DFT results

Li9Ge4 [P63/mmc] | PET-MAD-S 1.6 (machine-learned potential) | formation energy: -0.38 eV/atom
wadsleyite (Mg2SiO4) [Imma], +1% uniaxial strain along [001] | PET-OMAD-S (machine-learned potential) | volume: 9.7 Å³/atom [experiment: unstrained Mg2SiO4 (Imma): volume 9.62 Å³/atom (diffraction)]